According to BEEF-vdW, Reuss's bound, as under hydrostatic pressure, BaV2O6·H2O (P212121) has a B0 of 24 GPa.

According to AM05, Reuss's bound, as under hydrostatic pressure, TlSe-type thallium indium selenide has a B0 of 24 GPa.

At the r2SCAN+D3 level, wolframite-type indium orthotantalate shows a B0 of 192 GPa. Experimentally, it has a bulk modulus of 179 GPa (wolframite).

At the DFT (LDA) level, YbAs (Fm-3m) shows a B0 of 71 GPa. In experiments on it, the bulk modulus is 85 GPa (295 K, synchrotron powder X-ray diffraction under pressure).

According to BLYP, disilicon dinitride oxide (Cmc21) has a B0 of 142 GPa.

At the optB88-vdW level, B2 RuAl (Pm-3m) shows a B0 of 205 GPa. When RuAl (Pm-3m) is measured, the bulk modulus is 208 GPa (polycrystal, experimental column of Table 8).

At the DFT (r2SCAN) level, GdPdBi (F-43m) shows a B0 of 84 GPa.

At the r2SCANh level, calcium difluoride (Fm-3m) shows a B0 of 90 GPa. Measurements on it find a bulk modulus of 82.71 GPa (single crystal).